| formula | symmetry | method | remark | result | experiment |
|---|---|---|---|---|---|
| Li3OF | R-3m | r²SCAN | - | mean atomic volume 8.7 Å^3/atom | - |
| Cr2O3 | #167 | harmonic phonons (r²SCAN+U, with PBEsol+U's Born charges) | - | lowest optical phonon frequency at Γ from r2SCAN+U (negative if imaginary) 259 cm⁻¹; highest zone-centre mode frequency from r²SCAN+U, neglecting LO–TO splitting 678 cm⁻¹; lowest phonon frequency at cell-doubling wave vectors (r2SCAN+U, negative if imaginary) 154 cm⁻¹; largest imaginary phonon frequency (r2SCAN+U, reported as negative, 0 if none) 0 cm⁻¹; maximum phonon frequency (r2SCAN+U) 704 cm⁻¹; average phonon frequency (r2SCAN+U) 427 cm⁻¹ | - |
| LiRb2PO4 | #36 | at 1064 nm, r²SCAN carried to HSE06's gap by Miller's rule | - | max. d_SHG (all polarizations parallel, λ = 1064 nm) 0.87 pm/V; powder SHG coefficient at 1064 nm 0.59 pm/V; phase-matched figure of merit d_eff²/n³ at 1064 nm 0.00 pm²/V²; effective NLO coefficient at 1064 nm for optimised phase-matching angles 0.00 pm/V | - |
| Al4Mg4Si3 | #71 | r²SCAN | - | formation energy from the elements 0.12 eV atom⁻¹ | - |
| Cs2SiTe3 | C2/m | r²SCAN+rVV10 with independent particles and r²SCAN+rVV10's gap, at long wavelengths | - | long-wavelength birefringence in the independent-particle approximation 0.194; n(0) (IPA) 2.30 | - |
| ZrBaN2 | #129 | r²SCAN | or more | heaviest principal electron mass 50 mₑ | - |
| NbTlS2 | #194 | r²SCAN | - | mean atomic volume 22.4 Å^3/atom | - |
| SrLa2ON2 | P3m1 | GW (G0W0@r²SCAN) | - | computed band gap 2.36 eV | - |
| NaCa4Ta3S12 | I-42d | r²SCAN with independent particles and HSE06's gap, where absorption reaches 1 per μm | by direct transitions alone, 0.06 eV above the indirect gap | photon energy at which the absorption coefficient reaches 1 μm⁻¹ 3.32 eV | - |
| Th2CO | #166 | PBEsol, quasi-harmonic to first order | - | PBEsol coefficient of linear thermal expansion (CLTE) at 300 K, averaged over the three axes 7.1 ppm/K; average linear thermal expansion coefficient from 300 to 1000 K calculated with PBEsol 7.8 ppm/K; mode-averaged Grüneisen parameter at 300 K calculated with the PBEsol functional 1.62; PBEsol temperature derivative of pressure at constant volume at 300 K 3.49 MPa/K | - |
| ZnCdMgP2 | #10 | r²SCAN | - | computed band gap 0.74 eV | - |
| SnYTlCl6 | #143 | r²SCAN+rVV10 | - | formation energy from the elements -1.88 eV atom⁻¹ | - |
| TlSr2N | #63 | r²SCAN+rVV10 | - | ρ 6.36 g/cc; E_hull (compound itself excluded from the hull) -20 meV per atom; cohesive energy E_c 3.42 eV atom⁻¹; electronic density of states at the Fermi level N(E_F) 0.40 per eV per atom | - |
| YCuTe2 | P63mc | HSE06+D3 | - | computed band gap 1.06 eV | YCuTe2 (low-temperature trigonal, P-3m1): band gap 0.6 eV (ceramic) |
| RuScY2C4 | #71 | r²SCAN | - | computed band gap 0.00 eV | - |
| cubic Laves phase Rh2Sr | - | r²SCAN | - | mean atomic volume 19.0 Å^3/atom | - |